Computed values

Crystal	Space group	Case	Method	Remark	Volume [Å³/atom]	measured
L12 Pd3V	-	-	SCAN	-	14.3	Pd3V (I4/mmm): volume = 14.34 Å³/atom (diffraction)
CGePb2	#156	-	DFT-PBEsol	-	24.5	-
MnO4V	#65	-	DFT-PBEsol	-	9.4	-
Ba2HfO6Ti	#123	at a pressure of 4 GPa	DFT-PBEsol	-	13.2	-
C	Fd-3m	-	DFT (LDA)	-	5.6	volume = 5.67 Å³/atom (323 K, diffraction)
BaO	#129	-	r2SCAN+rVV10	-	20.5	-
Br2Pb	#62	-2% [100] uniaxial strain	r2SCAN+rVV10	-	35.3	-
Al2BaO6Zr	#155	-	rigid-ion Morse (force field)	-	10.9	-
C2TiV	#166	biaxial ε∥ = +2%, (11-20) plane	PET-OMAD-S (machine-learned potential)	-	9.5	-
CNbPbSn	#156	at a pressure of 1 GPa	PET-MAD-S 1.6 (machine-learned potential)	-	20.8	-
O4ScTa	#36	at a pressure of 5 GPa	DFT-PBEsol	-	12.1	-
cubic perovskite BaO3Ru	#221	-	DFT (LDA)	doubtful	12.2	BaO3Ru (R-3m): volume = 13.78 Å³/atom (diffraction)
ReS2Te2Zr	#187	at a pressure of 2 GPa	r2SCAN+D3(BJ)	-	21.8	-
Ni3Pd	#12	+2.4% [001] uniaxial strain	MEAM (force field)	-	12.1	-
PbSi	#119	-	DFT-PBEsol	-	23.4	-
ReSe4Ti	#187	-	rev-vdW-DF2	-	21.1	-